Calculated properties

Formula, Symmetry, Case, measured, Theory, Result
GdTiO3, Pnma, -, -, r2SCAN+U, crystallographic density D_x 7.09 g/cm^3; E_compound − E_competing phases -71 meV/atom
FeNiAs2, "Pmn2_1, no. 31", -, -, r²SCAN, ΔE_f -0.2 eV per atom
MnFe2GeO6, R3, -, -, r2SCAN+U, ΔE_f -1.8 eV per atom
BaFeCu2As2, Cmcm, -, -, r²SCAN, maximum local magnetic moment 2.91 μB; magnetisation μ_0M 0.00 T; absolute spin polarisation at the Fermi level 0.0 %; energy by which FM order is favored over the best competing order -300 meV per magnetic atom
NiFeF6, P4/mmm, -, -, r2SCAN+U, ΔE_f -2.2 eV per atom
BaCaPb, P-62m, -, -, r²SCAN, crystallographic density D_x 5.44 g/cm^3; E_compound − E_competing phases 43 meV/atom; atomisation energy per atom 3.05 eV per atom; electronic DOS g(E_F) 0.01 per eV per atom
AuBrF, "Ibam, no. 72", -, -, r²SCAN, V/N 23 Å³ per atom
disilicon dinitride oxide, "Pnma, no. 62", -, Si2ON2 (Cmc21): density = 2.8 g/cm³ (theoretical (fully dense) density), r²SCAN, crystallographic density D_x 2.63 g/cm^3; E_compound − E_competing phases 49 meV/atom; atomisation energy per atom 6.13 eV per atom
TaIr, Pmma, -, -, GGA-PBE, crystallographic density D_x 19.11 g/cm^3; E_compound − E_competing phases 33 meV/atom; atomisation energy per atom 8.30 eV per atom; electronic DOS g(E_F) 0.95 per eV per atom
In2AlP3, "Cmc2_1, no. 36", -, -, HSEsol, theoretical energy band gap 2.3 eV
Hf2OsIr5, "I4/mmm, no. 139", -, -, r²SCAN, ΔE_f -0.7 eV per atom
Th2OsI2, "R-3m, no. 166", -, -, HSE06+D3, theoretical energy band gap 0.0 eV
VSiO3, R-3, -, -, "r2SCAN linear response, Monte Carlo", Néel point calculated by the linear-response method 627 K
η-manganese(II) nitride, "I4/mmm, no. 139", -, -, r²SCAN, crystallographic density D_x 6.05 g/cm^3; atomisation energy per atom 4.44 eV per atom; electronic DOS g(E_F) 0.281 per eV per atom
SrFeVO5, "C2/c, no. 15", -, -, r2SCAN+U, total magnetic moment per atom 0.0 μ_B/atom
iridarsenite (iridium diarsenide), -, no spin, IrAs2 (P21/c): volume = 17.34 Å³/atom (diffraction), r²SCAN, V/N 18 Å³ per atom
Cu2Ni2MnF10, "P4_2/mnm, no. 136", -, -, HSE, V/N 12 Å³ per atom
InNbF6, "R-3, no. 148", -, -, r²SCAN, crystallographic density D_x 4.13 g/cm^3; E_compound − E_competing phases -51 meV/atom; atomisation energy per atom 4.79 eV per atom
Ga2(BO3)F3, "P2_12_12, no. 18", -, -, HSE, theoretical direct gap E_g^dir 6.48 eV
CrV3N4, P-6m2, no spin, -, GGA-PBE, V/N 8 Å³ per atom
NaAcTl2, "Fm-3m, no. 225", -, -, r2SCAN+rVV10, modulus of elasticity in shear 13.3 GPa; elastic modulus 35.7 GPa
Rb3K2Au4Cl, "R-3m, no. 166", -, -, HSE, theoretical direct gap E_g^dir 2.49 eV
Ni5O8, "R-3m, no. 166", -, -, r2SCAN+U, crystallographic density D_x 5.25 g/cm^3
TlCu3S2, P63/mmc, -, -, DD-r2SCANH with spin-orbit coupling, theoretical energy band gap 2.3 eV